Formula; Space group; Method; Remark; Static permittivity; experimental value
SrCaAl4O8; Imm2; r²SCAN; -; 11; -
α-calcium zinc phosphate; -; r²SCAN; -; 7; -
V2MnSe4; C2/m; r²SCAN and PBEsol+U; -; 24; -
Fe2SiS4; Pnma; r²SCAN and HSE06; -; 11; -
SnMgNd2O6; P2_1/c; r²SCAN; -; 17; -
SnTiZr2O8; P2; r²SCAN; -; 26; -
AgInSeS; Cc; r²SCAN and r²SCAN+rVV10; -; 10; -
scandium(III) sulfide; P-1; r²SCAN; -; 20; -
Ti3Sr2O8; C2/m; r²SCAN; -; 84; -
Fe(NH3)2C2O4; C2/c; r²SCAN+U+rVV10 and HSE06; -; 4; -
SnGeSe4; P-42c; r²SCAN and r²SCAN+rVV10; -; 11; -
Mo2VCsO8; P-3m1; r²SCAN+U and HSE06; has imaginary modes; 7; -
Sr6GeO8; Fm-3m; r²SCAN; -; 14; -
SrCuInS3; P21/m; r²SCAN; -; 16; -
Ca2TiTaO6; C2/m; r²SCAN+U and HSE06; -; 35; -
aluminum antimonate; I4_1md; r²SCAN; -; 10; AlSbO4 (P42/mnm): static permittivity = 6.3 (ceramic, at 4 GHz)
AlIrFeHf; F-43m; r²SCAN; -; 41; -
YCaON; P4/mmm; r²SCAN; -; 42; -
alpha-lithium nitride; -; r²SCAN; has imaginary modes; 10; static permittivity = 6 (along c, infrared reflectivity)
trigonal cesium bismuth bromide; -; r²SCAN and r²SCAN+rVV10; -; 10; static permittivity = 11.75 (single crystal)
Cd4HgS5; R3m; r²SCAN and r²SCAN+rVV10; -; 11; -
Zn3BeTe4; I-42m; r²SCAN and r²SCAN+rVV10; -; 10; -
α-eucryptite (AlLiSiO4); -; r²SCAN; -; 5; AlLiSiO4 (β-eucryptite): static permittivity = 5.5 (ceramic, 99% dense, sintered with 3% Li2O-GeO2 glass)
CoMoO3(SeO3)·H2O; P-1; r²SCAN+U and HSE06; -; 10; -
Ca2Bi2O2Se3; C2/m; r²SCAN; -; 46; -
Ti7Zr5O24; P2; r²SCAN; -; 62; -
paramelaconite (Cu4O3); -; PBEsol+U; -; 9; -
cubic lanthana; -; r²SCAN; -; 17; La2O3 (Ia-3): static permittivity = 16 (film, 9 nm, MOS capacitance at room temperature)
PbGaO(BO3); Pnma; r²SCAN; -; 12; -
zirconium titanate; P2_12_12; r²SCAN; -; 73; ZrTiO4 (phase not stated): static permittivity = 39.9 (ceramic, furnace-cooled (low) form)
V2Ba3O3S4; P6_3; r²SCAN and PBEsol+U; -; 14; -
C7H3N2NaO6; P3121; r²SCAN and r²SCAN+rVV10; -; 4; -